formula	space group	system	measured	functional	remark	result
Ti<sub>2</sub>VAlC<sub>2</sub>	P3m1, #156	-	-	HSE03	-	computed band gap 0.0 eV
Ca<sub>3</sub>Ag<sub>2</sub>	P-3m1, #164	-	-	LDA	-	density of states within about 0.2 eV of the Fermi level 0.862 states/eV per atom
Cd<sub>2</sub>OSe	P3m1, #156	under 1 GPa pressure	-	BLYP	-	volume 24 Å³/atom
HfZr<sub>2</sub>TiO<sub>8</sub>	I-42m, #121	-1% (001) biaxial strain	-	HSE	-	computed smallest direct gap 5.476 eV; energy relative to the unstrained cell 3.723 meV/atom; mean in-plane stress, positive in tension -5.526 GPa
TiAuIn	F-43m, #216	+2% (001) biaxial strain	-	GGA-PBEsol	-	energy relative to the unstrained cell 7.244 meV/atom; mean in-plane stress, positive in tension 2.920 GPa
Ag<sub>4</sub>Br<sub>3</sub>I	Pm-3m, #221	-	-	PET-OMAD-S (machine-learned potential)	-	formation energy -0.3 eV/atom
SiTe2	P21/c	-	-	rVV10	-	computed smallest direct gap 0.852 eV
CdZn2Ga	P4/mmm	-	-	r²SCAN+SOC	-	formation energy 0.1 eV/atom
VMoO<sub>5</sub>	P4/n, #85	-	a = 6.608 Å	r²SCAN+D3(BJ)	-	lattice constant a 6.534 Å; density 4.192 g/cm³; mean distance to the nearest neighbour 1.717 Å; mean distance from Mo to its 4 nearest neighbours 1.764 Å
BaCo<sub>2</sub>GeP	I4mm, #107	-	-	MACE-MPA-0 (machine-learned potential)	-	volume 19 Å³/atom
SrPbCdO2ICl	Cm	-	-	HSE	-	volume 25 Å³/atom
Ag<sub>3</sub>TiF<sub>7</sub>	R3m, #160	-	-	r²SCAN	-	computed smallest direct gap 2.056 eV
Ga3AlPAs3	R3m	+2.4% biaxial strain in the (11-20) plane	-	GFN1-xTB (tight binding)	without LO-TO splitting	highest zone-center phonon 320 cm-1
LiCu3TiTe4	P-43m	-	-	HSE	-	formation energy -0.6 eV/atom
Li<sub>2</sub>CdSnBr<sub>6</sub>	R3, #146	-	-	AM05	-	formation energy -1.2 eV/atom
delafossite PdCoO<sub>2</sub>	-	-0.8% (10-10) biaxial strain	-	GGA-PBEsol	-	volume 10 Å³/atom
TiTaC<sub>2</sub>	P4mm, #99	-	-	BEEF-vdW	-	volume 11 Å³/atom
InAlP2	P-4m2	at 1 GPa	-	GGA-PBEsol	-	volume 22 Å³/atom
LiTlSSe	I2<sub>1</sub>2<sub>1</sub>2<sub>1</sub>, #24	-	-	TASK	-	computed smallest direct gap 1.886 eV
MgZnSi<sub>2</sub>As<sub>4</sub>	I-4, #82	-	-	PET-OMat-S (machine-learned potential)	-	shear modulus (Hill average) 34.85 GPa; Young's modulus (Hill average) 88.06 GPa; elastic constant C11 95.70 GPa; elastic constant C12 43.50 GPa; elastic constant C13 47.71 GPa; elastic constant C33 88.72 GPa
W5Mo4	I4/mmm	at 10 GPa	-	GGA-PBEsol	without LO-TO splitting	highest zone-center phonon 265 cm-1
Mg<sub>2</sub>Cd<sub>3</sub>ZnTe<sub>6</sub>	C222, #21	-	-	PET-OMAD-S (machine-learned potential)	-	formation energy -0.5 eV/atom
Cs<sub>4</sub>H<sub>4</sub>S<sub>2</sub>TeSe	Cm, #8	-	-	GGA-PBEsol	-	mean electronic relative permittivity 3.155; long-wavelength refractive index (mean over directions) 1.776
CuCNTe	P6<sub>3</sub>mc, #186	-	-	GGA-PBEsol	-	formation energy 0.4 eV/atom
Sc<sub>2</sub>PdZn	Immm, #71	-	-	HSE	-	computed band gap 0.0 eV
rock-salt CaTe	Fm-3m, #225	-	-	r²SCAN	-	shear modulus (Hill average) 26.42 GPa; Young's modulus (Hill average) 65.01 GPa; elastic constant C11 90.89 GPa; elastic constant C12 14.83 GPa; elastic constant C44 20.62 GPa; Poisson's ratio (Hill average) 0.230
YNiSb	F-43m	-3.6% biaxial strain in the (001) plane, other dimensions held	-	PET-MAD-S 1.6+D3(BJ) (machine-learned potential)	-	energy relative to the unstrained cell 45.62 meV/atom; mean in-plane stress, positive in tension -10.80 GPa
CuGa<sub>2</sub>S<sub>3</sub>Br	Cm, #8	-	-	r²SCAN	doubtful	mean electronic relative permittivity 5.810; long-wavelength refractive index (mean over directions) 2.410
ScB<sub>4</sub>N<sub>5</sub>	I-4m2, #119	at the lattice parameters of AlB<sub>4</sub>N<sub>5</sub>	-	GGA-PBEsol	-	density of states within about 0.2 eV of the Fermi level 0.083 states/eV per atom
Ca<sub>2</sub>SnGeSe<sub>4</sub>	P2/m, #10	-0.75% (001) biaxial strain	-	GGA-PBEsol	-	lowest optical phonon at the zone centre (negative if imaginary) 42.80 cm⁻¹
VTiRh<sub>6</sub>	P4/mmm, #123	-	-	GGA-PBEsol	-	lowest optical phonon at the zone centre (negative if imaginary) 117.3 cm⁻¹; resistivity from phonons at 300 K (in the basal plane) 9.757 μΩ cm; resistivity from phonons at 300 K (along c) 9.908 μΩ cm; electron-phonon coupling constant λ 0.291; electrons' mean free path at 300 K 9.604 nm
CuGa<sub>3</sub>As<sub>2</sub>Se<sub>2</sub>	P-4m2, #115	under 1.5 GPa pressure	-	LDA	-	lowest optical phonon at the zone centre (negative if imaginary) 53.20 cm⁻¹